Calculated properties

Y12Co6Zn (space group Im-3) by r²SCAN → formation energy per atom -0.08 eV per atom
Sn2 Y6 Zn1 (space group No. 189) by r²SCAN → formation energy per atom -0.59 eV per atom
Cu1 Ga2 Ni1 Y1 (space group No. 119) by r²SCAN → formation energy per atom -0.52 eV per atom
Ga1 Hf2 Sb3 (space group No. 115) by r²SCAN → formation energy per atom -0.51 eV per atom
Al1 Ge1 Ta1 (space group No. 43) by r²SCAN → formation energy per atom -0.30 eV per atom
CaFeN3 (space group Pmma) by r²SCAN → formation energy per atom -0.45 eV per atom
Bi1 Fe2 Ga1 O6 (space group No. 15) by r2SCAN+U → formation energy per atom -1.63 eV per atom
Ac2 Se6 Sm1 Tl3 (space group No. 12) by r2SCAN+rVV10 → formation energy per atom -1.62 eV per atom
Ge2 Ru1 Sc2 (space group No. 71) by r²SCAN → formation energy per atom -0.78 eV per atom
C1 Cs1 N3 O6 (space group No. 14) by r²SCAN → formation energy per atom -0.41 eV per atom
Rb3MgNi2F9 (space group P-3m1) by r2SCAN+U → formation energy per atom -2.95 eV per atom
Fe3 Si1 (space group No. 194) by r²SCAN → formation energy per atom -0.16 eV per atom [measured: Fe3 Si1 (Fm-3m): formation enthalpy = -103 kJ/mol, or -0.267 eV per atom (at 298 K, by metal solution calorimetry)]
Ag1 Au4 Bi1 (space group No. 216) by r²SCAN → formation energy per atom 0.07 eV per atom
Bi5CuS8 (space group F-43m) by r2SCAN+rVV10 → formation energy per atom -0.34 eV per atom
Br1 Cl6 H1 Os1 (space group No. 1) by r2SCAN+rVV10 → formation energy per atom -0.51 eV per atom
N2 Sr4 Te1 (space group No. 63) by r2SCAN+rVV10 → formation energy per atom -1.06 eV per atom
Ag2 Ca2 Ga3 (space group No. 12) by r²SCAN → formation energy per atom -0.36 eV per atom
Au2 Rb2 S4 Ti1 (space group No. 132) by r2SCAN+rVV10 → formation energy per atom -1.05 eV per atom
B2 Nb2 V1 (space group No. 127) by r²SCAN → formation energy per atom -0.77 eV per atom
Co1 Cu1 Zr2 (space group No. 225) by r²SCAN → formation energy per atom -0.20 eV per atom
Fe1 In1 La4 (space group No. 71) by r²SCAN → formation energy per atom -0.18 eV per atom
Au1 Mg2 Pt5 (space group No. 55) by r²SCAN → formation energy per atom -0.58 eV per atom
Ba1 Bi2 Pd4 (space group No. 140) by r²SCAN → formation energy per atom -0.51 eV per atom
Cu1 Sc1 Zn2 (space group No. 216) by r²SCAN → formation energy per atom -0.30 eV per atom